Calculated properties

LuNaCs$_{2}$Cl$_{6}$ [P-3m1] by DFT-PBE => theoretical density 3.26 g/cm^3, energy above the convex hull of competing phases 23 meV/atom, cohesive energy of the solid 3.67 eV per atom
AlAgS$_{2}$ [P3m1] by DFT-HSE06 => calculated band-gap energy 2.9 eV; vs experiment: AlAgS2 (I-42d): band gap 3.13 eV (single crystal, room-temperature gap)
delafossite AlCuO$_{2}$ [R-3m] by r²SCAN+U => elastic shear modulus 88.6 GPa, E 230 GPa
LiSiBO$_{4}$ [I-4] by DFT-r2SCAN => ε$_{elec}$ from r2SCAN 2.62
Li2ZnBO2(BO3) [Cmc21, No. 36] by DFT-r2SCAN => calculated band-gap energy 3.8 eV
MnPdC$_{2}$N$_{2}$ [R-3m] by DFT-r2SCAN => maximum on-site magnetic moment 4.05 μ_B, net magnetization 0.00 T, absolute value of the spin polarization at E$_{F}$ 0.0 %, energy advantage of parallel spin alignment over the best alternative arrangement -56.7 meV per magnetic atom
BiC6F3 [P-1] by r²SCAN+rVV10 => formation energy from the elements -1.0 eV per atom
ZnPtMn [P6$_{3}$/mmc] by DFT-r2SCAN => net spin moment 0.0 Bohr magnetons per atom
NaCr2O4 [C2/m] by DFT-r2SCAN => formation energy from the elements -2.2 eV per atom
SnInBa [Pnma] by DFT-r2SCAN => average volume per atom 35 Å3/atom
Zn$_{2}$SiTe$_{4}$ [I-42m] by DFT-HSE06 => calculated minimum direct band gap 2.30 eV
ZnPS$_{3}$ [I4$_{1}$] by DFT-r2SCAN => formation energy from the elements -0.4 eV per atom
CoZnGe [P4/nmm] by DFT-r2SCAN => energy above the convex hull of competing phases 36 meV/atom
3R-AgNiO2 [R-3m], double counting: fixed, kelvin: 600 by PBEsol+DMFT at 600 K with a fixed double counting, paramagnetic => paramagnetic DMFT band gap 0.0 eV, m*/m$_{DFT}$ from DMFT 3.3, DMFT Sommerfeld coefficient per mole of formula units 32.2 mJ/(mol K²), maximum persistent local moment μ$_{loc}$ (one Cartesian component, paramagnetic DMFT) 1.1 μ_B, highest DMFT-calculated instantaneous local moment along the quantization axis 1.54 μ_B
CrMnLiO$_{3}$ [C2] by r²SCAN+U => net spin moment 0.5 Bohr magnetons per atom
Ba3ZnSb2O9 [P63/mmc] by r²SCANh => formation energy from the elements -2.3 eV per atom